DFT results

We ran DFT-r2SCAN on CrMn2Te3 (C2/m) and found that its density of states within about 0.4 eV of the Fermi level is 0.371 states/eV per atom, its spin polarisation near the Fermi level is -76.17 % and its largest spin moment on one atom is 4.136 μB.
In experiments on unstrained MgS (rock salt, Fm-3m), the static permittivity is 11. We ran DFT-PBEsol on MgS (P63mc) (-2% biaxial strain in the (0001) plane) and found that its static dielectric constant is 7.
We ran DFT-PBEsol on Nb2O4Se (C2/m) (pressurized to 6 GPa) and found that its lattice constant a is 8.657 Å, its lattice constant b is 7.306 Å, its lattice constant c is 5.659 Å, its density is 3.866 g/cm³, its mean distance to the nearest neighbour is 1.957 Å and its mean distance from the Nb site to its 4 nearest neighbours is 1.882 Å.
Measurements on Mg2Ge (Fm-3m) find a bulk modulus of 54.6 GPa (Voigt average from measured stiffnesses). We ran optB88-vdW on cubic magnesium germanide and found that its bulk modulus is 51 GPa.
We ran DFT-PBEsol on GeV3C3Sn (Pmm2) (at 2 GPa) and found that its volume is 14 Å³ per atom.
We ran PET-OMAD-S (machine-learned potential) on SnSi3C2Ge2 (Cm) (-0.5% isotropic strain within the (010) plane) and found that its volume is 16 Å³ per atom.
We ran PET-OMat-S (machine-learned potential) on BaEuSi4 (P-3m1) and found that its lowest optical phonon at the zone centre (negative if imaginary) is 80.39 cm⁻¹.
When Pb2ZrSnO6 (P4mm) (pressurized to 7.5 GPa) is calculated with DFT-PBEsol, the calculated band gap is 2.4 eV.
When MgPbZn4S6 (R3m) is calculated with DFT-PBEsol, the volume is 22 Å³ per atom.
When alpha-Ti (P63/mmc) is calculated with DFT-r2SCAN, the density of states within about 0.2 eV of the Fermi level is 0.836 states/eV per atom and the mean Fermi velocity is 3.339 10⁵ m/s.
When WAl (Cmmm) is calculated with DFT-r2SCAN, the volume is 15 Å³ per atom.
We ran DFT-PBEsol on SrPbSiGeO6 (Pmmm) and found that its lattice constant a is 3.766 Å, its lattice constant b is 5.289 Å, its lattice constant c is 5.300 Å, its density is 7.731 g/cm³, its mean distance to the nearest neighbour is 2.000 Å and its shortest distance from O to its first shell of neighbours is 1.815 Å.
When Mn3Fe3GaGe (P4mm) is calculated with DFT-PBE, the lattice constant a is 3.625 Å, the lattice constant c is 7.375 Å, the density is 8.132 g/cm³, the mean distance to the nearest neighbour is 2.564 Å, the shortest distance from Mn to its first shell of neighbours is 2.564 Å and the longest distance from Mn to its first shell of neighbours is 2.597 Å.
When CuAu-I ordered GaInAs2 (P-4m2) (+1% isotropic strain within the (001) plane) is calculated with DFT-r2SCAN, the energy relative to the unstrained cell is 1.723 meV/atom and the mean in-plane stress, positive in tension is 0.981 GPa.
When TiCr3Al2C2 (P3m1) (-2.4% [11-20] uniaxial strain) is calculated with DFT-PBEsol, the mean transverse strain is 0.508 %.
We ran PET-OMAD-S (machine-learned potential) on BaSrHf2O6 (Pmm2) (+1.2% [001] uniaxial strain) and found that its volume is 14 Å³ per atom.
Experiment gives Ag2S (P21/c) a volume of 18.90 Å³/atom (diffraction). We ran PET-OMat-S (machine-learned potential) on silver sulfide (Ag2S) (Fm-3m) and found that its volume is 20 Å³ per atom.
We ran PET-OMat-S (machine-learned potential) on D023 hafnium trialuminide (-2% [001] uniaxial strain) and found that its volume is 17 Å³ per atom.
When ThCr2Si2-type BaRu2As2 (I4/mmm) is calculated with DFT-PBE, the density of states within about 0.2 eV of the Fermi level is 0.362 states/eV per atom.
We ran DFT-PBEsol on BaGeCO (P3m1) and found that its density of states within about 0.2 eV of the Fermi level is 0.850 states/eV per atom and its mean Fermi velocity is 2.407 10⁵ m/s.
When CdZnTe2 (P3m1) is calculated with PET-OMAD-S (machine-learned potential), the volume is 31 Å³ per atom.
When SnHg2Se2Te (Immm) is calculated with DFT-PBE, the calculated band gap is 0.0 eV.
When NaLiBa2Sb2 (P-62m) is calculated with DFT-PBE, the calculated smallest direct gap is 0.719 eV.
When KTiOSe (Pmm2) (+0.75% biaxial strain in the (100) plane) is calculated with DFT-PBEsol, the net magnetic moment is 0.2 μB per atom.